Simulation summary

DFT-r2SCAN run on Sc2Mn2Fe15 [R-3m] finished: maximum on-site magnetic moment = 3.57 μ_B, magnetisation μ_0M = 2.02 T, absolute spin polarisation at the Fermi level = 60 %, energy of the lowest non-ferromagnetic order relative to the ferromagnetic state = 48 meV per magnetic atom
DFT-r2SCAN run on TiMnSb [P4/nmm] finished: maximum on-site magnetic moment = 3.53 μ_B, magnetisation μ_0M = 0.00 T, absolute spin polarisation at the Fermi level = 0.00 %, energy of the lowest non-ferromagnetic order relative to the ferromagnetic state = -22 meV per magnetic atom
DFT-r2SCAN run on Sc3AlC2 [P63/mmc] (remark: the magnetic order is undecided) finished: maximum on-site magnetic moment = 0.19 μ_B, magnetisation μ_0M = 0.12 T, absolute spin polarisation at the Fermi level = 67 %, energy of the lowest non-ferromagnetic order relative to the ferromagnetic state = 3 meV per magnetic atom
r2SCAN+rVV10 run on AgVP2S6 [P1] (remark: the magnetic order is undecided) finished: maximum on-site magnetic moment = 1.76 μ_B, magnetisation μ_0M = 0.11 T, energy of the lowest non-ferromagnetic order relative to the ferromagnetic state = 1 meV per magnetic atom
r2SCAN+U run on TbFeO3 [Pnma] (remark: 4f moments left out) finished: maximum on-site magnetic moment = 3.93 μ_B, magnetisation μ_0M = 0.00 T, energy of the lowest non-ferromagnetic order relative to the ferromagnetic state = -210 meV per magnetic atom; vs experimental value: ordered moment 8.6 μB (for Tb, 1.5 K), saturation magnetisation 0.013697 T (weak ferromagnetism of canted antiferromagnet)
r2SCAN+U run on CuMn2(PO4)3 [P-1] (remark: the magnetic order is undecided) finished: maximum on-site magnetic moment = 3.30 μ_B, magnetisation μ_0M = 0.34 T, energy of the lowest non-ferromagnetic order relative to the ferromagnetic state = -4 meV per magnetic atom
DFT-r2SCAN run on TiMn6Al5 [Immm] finished: maximum on-site magnetic moment = 3.37 μ_B, magnetisation μ_0M = 1.24 T, absolute spin polarisation at the Fermi level = 33 %, energy of the lowest non-ferromagnetic order relative to the ferromagnetic state = 40 meV per magnetic atom
DFT-r2SCAN run on Ti3Zn2Al2 [Cmmm] (remark: the magnetic order is undecided) finished: maximum on-site magnetic moment = 0.71 μ_B, magnetisation μ_0M = 0.00 T, absolute spin polarisation at the Fermi level = 0.00 %, energy of the lowest non-ferromagnetic order relative to the ferromagnetic state = -4 meV per magnetic atom
DFT-r2SCAN run on MnAl5 [R-3c] finished: maximum on-site magnetic moment = 3.08 μ_B, magnetisation μ_0M = 0.00 T, absolute spin polarisation at the Fermi level = 0.00 %, energy of the lowest non-ferromagnetic order relative to the ferromagnetic state = -134 meV per magnetic atom
DFT-HSE06 run on Cr5(PO4)4 [P-1] finished: maximum on-site magnetic moment = 3.12 μ_B, magnetisation μ_0M = 0.00 T, energy of the lowest non-ferromagnetic order relative to the ferromagnetic state = -14 meV per magnetic atom
DFT-HSE06 run on Bi4MnFe3O12 [P1] finished: maximum on-site magnetic moment = 3.81 μ_B, magnetisation μ_0M = 0.04 T, energy of the lowest non-ferromagnetic order relative to the ferromagnetic state = -100 meV per magnetic atom
r2SCAN+U run on HfVI6 [P-31m] finished: maximum on-site magnetic moment = 2.62 μ_B, magnetisation μ_0M = 0.00 T, energy of the lowest non-ferromagnetic order relative to the ferromagnetic state = -16 meV per magnetic atom
DFT-PBEsol run on Cr2GaC MAX phase [P63/mmc] (remark: the magnetic order is undecided) finished: maximum on-site magnetic moment = 0.26 μ_B, magnetisation μ_0M = 0.00 T, absolute spin polarisation at the Fermi level = 0.00 %, energy of the lowest non-ferromagnetic order relative to the ferromagnetic state = -1 meV per magnetic atom
DFT-r2SCAN run on ErFeIr [Imma] (remark: 4f moments left out) finished: maximum on-site magnetic moment = 2.87 μ_B, magnetisation μ_0M = 0.62 T, absolute spin polarisation at the Fermi level = 33 %, energy of the lowest non-ferromagnetic order relative to the ferromagnetic state = 9 meV per magnetic atom
r2SCAN+U run on Li2Mo(PO4)2 [P-3] (remark: the magnetic order is undecided) finished: maximum on-site magnetic moment = 1.20 μ_B, magnetisation μ_0M = 0.16 T, energy of the lowest non-ferromagnetic order relative to the ferromagnetic state = 0.0 meV per magnetic atom
r2SCAN+U run on FeP4O11 [P-1] (remark: the magnetic order is undecided) finished: maximum on-site magnetic moment = 3.47 μ_B, magnetisation μ_0M = 0.00 T, energy of the lowest non-ferromagnetic order relative to the ferromagnetic state = -1 meV per magnetic atom
DFT-r2SCAN run on NdMn7O12 [Im-3] (remark: 4f moments left out) finished: maximum on-site magnetic moment = 3.42 μ_B, magnetisation μ_0M = 1.59 T, absolute spin polarisation at the Fermi level = 100 %, energy of the lowest non-ferromagnetic order relative to the ferromagnetic state = 6 meV per magnetic atom; vs experimental value: NdMn7O12 (monoclinic quadruple perovskite I2/m, C2/m): ordered moment 3.73 μB (for Mn, 1.5 K, neutron powder diffraction)
DFT-HSE06 run on Ca3LaCr2Ti2O12 [P1] finished: maximum on-site magnetic moment = 2.38 μ_B, magnetisation μ_0M = 0.00 T, energy of the lowest non-ferromagnetic order relative to the ferromagnetic state = -10 meV per magnetic atom
DFT-r2SCAN run on Mg3MnTe4 [P-4m2] finished: maximum on-site magnetic moment = 4.39 μ_B, magnetisation μ_0M = 0.00 T, energy of the lowest non-ferromagnetic order relative to the ferromagnetic state = -49 meV per magnetic atom
r2SCAN+U run on ZnMnTi2O6 [R-3] finished: maximum on-site magnetic moment = 4.15 μ_B, magnetisation μ_0M = 0.00 T, energy of the lowest non-ferromagnetic order relative to the ferromagnetic state = -28 meV per magnetic atom
DFT-r2SCAN run on hexagonal Mn5Si3 [P63/mcm] finished: maximum on-site magnetic moment = 3.26 μ_B, magnetisation μ_0M = 1.62 T, absolute spin polarisation at the Fermi level = 8 %, energy of the lowest non-ferromagnetic order relative to the ferromagnetic state = 89 meV per magnetic atom; vs experimental value: ordered moment 2.3 μB (for Mn, the largest of the sites' moments)
DFT-HSE06 run on Sr8Y4CuW3O24 [P-1] finished: maximum on-site magnetic moment = 0.75 μ_B, magnetisation μ_0M = 0.00 T, energy of the lowest non-ferromagnetic order relative to the ferromagnetic state = -4 meV per magnetic atom
r2SCAN+U run on Fe15O16 [P-1] (remark: the magnetic order is undecided) finished: maximum on-site magnetic moment = 3.97 μ_B, magnetisation μ_0M = 0.22 T, energy of the lowest non-ferromagnetic order relative to the ferromagnetic state = -50 meV per magnetic atom
DFT-PBEsol run on Y2MnAl3 [R-3m] finished: maximum on-site magnetic moment = 2.94 μ_B, magnetisation μ_0M = 0.29 T, absolute spin polarisation at the Fermi level = 2 %, energy of the lowest non-ferromagnetic order relative to the ferromagnetic state = 9 meV per magnetic atom